Calculated properties

When ordered Hg0.75Zn0.25S (space group R3m, No. 160) is calculated with HSE, the computed E_gap is 0.8 eV.
When MgAg2SnS4 (space group P-42m, No. 111) ((001) in-plane biaxial strain of -1%) is calculated with r2SCAN+D3(BJ)-ATM, the V/N is 23 A^3/atom.
When Hg3SSe2 (space group P3m1, No. 156) is calculated with r²SCAN, the computed E_gap is 0.0 eV.
We ran HSE12s on PdLiIn2 (space group Fm-3m) (remark: without LO-TO splitting) and found that its highest phonon wavenumber at q = 0 (without LO–TO splitting) is 320 1/cm.
We ran r²SCAN on Au2Sn (space group Cmc2_1, No. 36) and found that its electronic DOS in a window of about ±0.2 eV centered on the Fermi energy is 0.341 states/eV per atom, its free-carrier plasma energy averaged over all directions is 6.067 eV and its direction-averaged ρλ is 12.73 10⁻¹⁶ Ω m².
When Ga3BAs4 (space group R3m) (on the lattice of Ga3BP4) is calculated with AM05, the computed smallest valence-to-conduction band gap at the same k-point is 0.294 eV.
We ran GGA-PBEsol on Ta4CuGa (space group I422, No. 97) and found that its lowest ω_opt(Γ) (< 0 if imaginary) is 80.87 1/cm.
When TiSn2Se6 (space group C2/m, No. 12) is calculated with rVV10, the K_0 is 37 GPa.
We ran AM05 on V (space group Im-3m, No. 229) (+1.5% uniaxial deformation along [111]) and found that its Fermi-surface average of v_F is 4.030 10⁵ m/s, its free-carrier plasma energy averaged over all directions is 8.395 eV, its in-plane Drude plasma frequency is 8.361 eV, its Drude plasma energy ħω_p along the c axis is 8.460 eV, its direction-averaged ρλ is 3.363 10⁻¹⁶ Ω m² and its resistivity–mean free path product in the basal plane is 3.408 10⁻¹⁶ Ω m². Measurements on unstrained V (Im-3m) find a plasma energy of 5.16 eV (Drude fit by eye to infrared optical constants), a plasma energy of 4.92 eV (from infrared Drude fit, optical) and a plasma energy of 5.29 eV (from infrared Drude fit, optical).
We ran BEEF-vdW on WMo2Cr (space group F-43m, No. 216) ((001) plane strained biaxially by -2.25%, remaining dimensions unchanged) (remark: without LO-TO splitting) and found that its highest phonon wavenumber at q = 0 (without LO–TO splitting) is 280 1/cm.
When ordered SrRhGe0.5Si0.5 (space group P4mm, No. 99) is calculated with r²SCAN, the bulk resistivity at room temperature is 24 μΩ cm.
When CdI2-type VI2 (-3% uniaxial deformation along [1-100]) is calculated with rVV10, the largest on-site spin moment is 2.760 μB, the strain energy per atom is 4.724 meV/atom and the uniaxial stress (tension positive) is -1.550 GPa.
When ordered In0.5Ga0.25Al0.25As (space group Pmm2, No. 25) is calculated with GGA-PBEsol, the lowest ω_opt(Γ) (< 0 if imaginary) is 45.96 1/cm, the direction-averaged lattice contribution to the thermal conductivity at 300 K is 13.42 W/m·K and the lattice thermal conductivity (κ_xx + κ_yy + κ_zz)/3 at 300 K with one isotope per element is 13.47 W/m·K.
When BaTaNO2 (space group P4mm) is calculated with HLE16, the average ε_∞ is 5.382 and the long-wavelength refractive index n_∞ averaged over polarisation directions is 2.320.
We ran optB88-vdW on Pb3SnSeTe3 (space group P4/mmm, No. 123) ((001) plane strained biaxially by +3%, remaining dimensions unchanged) and found that its strain energy per atom is 20.15 meV/atom and its average in-plane normal stress (+ tensile, − compressive) is 2.850 GPa.
We ran rev-vdW-DF2 on PdNiAgSn (space group I-4m2) and found that its electronic DOS in a window of about ±0.2 eV centered on the Fermi energy is 0.495 states/eV per atom and its Fermi-surface average of v_F is 7.204 10⁵ m/s.